Calculated properties

According to MEAM (force field), PtCu (space group #221) has an atomic volume of 12.9 A^3/atom. According to MACE-MPA-0 (machine-learned potential), Hf2Ni3Si4 (space group #64) has an atomic volume of 13.5 A^3/atom. According to DFT (PBEsol), CsCl-type CoSi has an atomic volume of 10.4 A^3/atom. At the DFT (PBEsol) level, B2 NbRu shows an atomic volume of 15.4 A^3/atom. In the lab, it shows a volume of 16.14 Å³/atom (diffraction).